Simulation summary

We ran DFT (PBEsol) on Zr2InC MAX phase [P63/mmc] (+2% biaxial strain in the (0001) plane) and found that its energy relative to the unstrained cell is 12.64 meV/atom and its mean in-plane stress, positive in tension is 5.575 GPa. When Y$_3$Sc$_4$GaN$_8$ [Pmmm] (+1% uniaxial strain along [100]) is calculated with HSE06+D3(BJ)-ATM, the computed smallest direct gap is 1.131 eV. When vacancy-ordered double perovskite caesium hexachloroplumbate(IV) (+1.5% uniaxial strain along [111]) is calculated with MACE-MPA-0 (machine-learned potential), the energy relative to the unstrained cell is 0.294 meV/atom and the uniaxial stress, positive in tension is 0.174 GPa. When AlGa3N4 [Pmm2] is calculated with HSE06@PBE, the computed band gap is 2.44 eV. Experimentally, AlGa3N4 (alloy, P63mc) has a band gap of 3.95 eV (film, 106 nm, 300 K, spectroscopic ellipsometry). We ran DFT (PBE) on GeSi$_2$O$_6$ [C2] and found that its density is 3.038 g/cm³, its mean distance to the nearest neighbour is 1.645 Å, its lattice constant a is 8.807 Å, its lattice constant b is 5.005 Å, its lattice constant c is 5.576 Å and its β of the conventional cell is 90.69 °. We ran PET-OMAD-S (machine-learned potential) on K$_3$W$_4$O$_{12}$ [Im$\bar{3}$m] and found that its volume is 12.4 Å³/atom. We ran DFT (PBE) on VGe2 [P6422] (on the lattice of VSi2) and found that its density of states within about 0.2 eV of the Fermi level is 0.597 states/eV per atom. When CdI2-type hafnium(IV) selenide is calculated with hybrid DFT (HSE06), the computed band gap is 0.92 eV. Experimentally, it has a band gap of 1.13 eV.